NaCl-type YbSe by DFT (PBE) => mean atomic volume 25.0 Å3/atom; vs measured: volume = 22.67 Å³/atom (diffraction)
CrB-type NiZr by optB86b-vdW => longitudinal velocity of sound 5.13 km s⁻¹, transverse speed of sound 2.27 km s⁻¹, Debye characteristic temperature 294 K; vs measured: Debye temperature = 270 K (CrB type)